DFT results

1. D019 ZrNi3 (space group P63/mmc): r2SCAN, from the Fermi surface ⟨ωp⟩ 2.42 eV
2. cubic ordered In₀.₂₅Ga₀.₇₅N (space group P4̄3m): r2SCAN calculated Eg (direct) 1.37 eV; vs expt.: In0.25Ga0.75N (alloy, P63mc): band gap = 2.55 eV (film, 105 nm, 295 K, optical transmission)
3. tetragonal HgZn₂Se₃ (space group I4̄m2): HSE06 calculated Eg (direct) 1.31 eV
4. monoclinic ordered CdGeAs₀.₅P₁.₅(210) (space group C2): r2SCAN surface energy 0.7 J/m2
5. antiperovskite Mg₃BiN, gap: G0W0, wavelength: 365, period: 100, width: 30, height: 150: Meep, on r2SCAN with the gap of G0W0 from r2SCAN extinction ratio of the wire grid at 365 nm 36.7 dB, WGP transmission T (λ = 365 nm) 55 %
6. orthorhombic Sr₂HgAs₂ (space group Cmc2₁): r2SCAN's bands fitted to HSE06's (with spin-orbit coupling) SOC-included HSE06 gap of the input bands 0.65 eV
7. rhombohedral Al₂SeS₂ (space group R3m): HSE06+D3 calculated Eg (direct) 2.73 eV, density 3.32 g/cm3
8. orthorhombic AcSeS(010) (space group Pnma): r2SCAN surface energy 0.6 J/m2
9. alpha-disodium disilicate: r2SCAN (remark: without LO-TO splitting) highest-frequency Γ mode without LO–TO splitting 1245 cm^-1
10. β-mercuric sulfide (space group F4̄3m): Boltzmann transport with scattering in proportion to the density of states (r2SCAN's bands fitted to HSE06's, with spin-orbit coupling) S (p = 10²⁰ cm⁻³, T = 300 K, τ⁻¹ ∝ DOS) 131 μV/K
11. NaAgIn2Se4 (space group P2/m): strained cells' levels (r2SCAN, without spin-orbit coupling) valence-band deformation potential 1.8 eV
12. B2 rhodium aluminide (space group Pm3̄m): PBEsol magnetic moment 0.0 Bohr magnetons per atom